crystal, symmetry, system, experiment, functional, remark, result
ScInAl2O6, No. 164, -, -, PET-MAD-S 1.6 (machine-learned potential), -, V/N 10.6 Å^3/atom
BiPb2TaO6, No. 225, -, -, DFT-PBE, -, hole effective mass m_h* harmonically averaged over directions 0.337 m₀
HfAl, P4/mmm, -, -, PET-MAD-S 1.6 (machine-learned potential), -, softest optical mode frequency at q = 0 (negative if unstable) 246.5 cm⁻¹
NaAu4Bi2, No. 166, -, -, DFT-PBEsol, -, crystallographic density D_x 12.88 g/cc; mean NN distance 2.915 angstrom; a-axis lattice constant 4.751 angstrom; d_avg (Au site to first-shell neighbours) 3.065 angstrom
HfZrSe4, -, "nanosheet, both in-plane lattice constants changed by +2%", -, DFT-PBE, without LO-TO splitting, highest Γ-point phonon frequency 228 cm⁻¹
low cristobalite (SiO2), -, -, SiO2 (phase not stated): band gap 9.0 eV (indirect), PBE0@PBE, -, computed electronic band gap 8.09 eV
Ba2ZrTiO6, P4/mmm, +2.4% uniaxial strain along [110], "unstrained Ba2ZrTiO6 (alloy, Pm-3m): band gap 3.3 eV (diffuse reflectance)", DFT-HSE06, -, computed electronic band gap 3.11 eV
In3NP2, No. 156, -, -, DFT-r2SCAN, without LO-TO splitting, highest Γ-point phonon frequency 502 cm⁻¹
YCuTi2O6, No. 31, -, -, DFT-HSE06, -, computed electronic band gap 1.95 eV
CoAgCu, No. 44, P = 3 GPa, -, DFT-PBEsol, -, V/N 12.7 Å^3/atom
MnTiO3-II, -, (0001)-plane biaxial strain: +3%, -, DFT-PBE, doubtful, electron band mass 2.40 m₀
ZrSnS2Se2, -, "sheet, -2% uniaxial strain along a shortest lattice vector", -, DFT-PBEsol, -, in-plane transverse strain 0.500 %
Ta5CrC3N3, No. 44, -, -, DFT-PBEsol, -, V/N 11.3 Å^3/atom
CoPdSi4, No. 166, -, -, rSCAN, "doubtful: the average over energy may be far from the value at the Fermi level itself, and can even change the other way", density of states N(E) averaged over approximately E_F ± 0.4 eV 0.216 states/eV per atom
NiCuZn2, No. 47, (010)-plane biaxial strain: -1.2%, -, DFT-PBE, -, density of states N(E) averaged over approximately E_F ± 0.2 eV 0.419 states/eV per atom; average electron speed at the Fermi level 6.449 10⁵ m/s; strain energy per atom 0.694 meV atom⁻¹; mean biaxial stress (tension positive) -0.460 GPa
Ba2InNbO6, No. 123, (001)-plane biaxial strain: +0.5%, -, DFT-PBE, -, ε_⊥ (normal to the (001) plane) -0.364 %
FeNi2, No. 69, -, -, LAK, -, density of states N(E) averaged over approximately E_F ± 0.4 eV 0.694 states/eV per atom; spin polarisation in the vicinity of the Fermi level -64.08 %; largest local spin magnetic moment μ_spin 3.029 μ_B
CsKMgSe2, P-4m2, -, -, DFT (LDA), -, electron band mass 0.29 m₀
CrH2, No. 139, -, -, DFT-r2SCAN, doubtful: it relaxed to a cell whose proportions differ from the given one's by over 8%, net magnetization 0.00 μ_B/atom
SnSi3Ge4, P-43m, -1% biaxial strain in the (001) plane, -, DFT-PBE, without LO-TO splitting, highest Γ-point phonon frequency 381 cm⁻¹
Ho3Bi3V2O14, No. 166, -, -, PBE+U, -, a-axis lattice constant 7.361 angstrom; cell length c 18.99 angstrom
CdRuPSb, No. 160, -, -, DFT-PBE, -, crystallographic density D_x 6.466 g/cc; mean NN distance 2.397 angstrom; a-axis lattice constant 3.852 angstrom; cell length c 21.95 angstrom; d_avg (Sb site to first-shell neighbours) 2.567 angstrom
MoSSe, -, "sheet, -1.5% biaxial strain in its plane", -, Stillinger-Weber (force field), -, "strain energy per atom 5.738 meV atom⁻¹; average in-plane stress σ_2D (+ tensile, − compressive) -2.124 N/m"
Sn3SiC2, No. 156, P = 2 GPa, -, rVV10, -, relative volume variation -3.828 %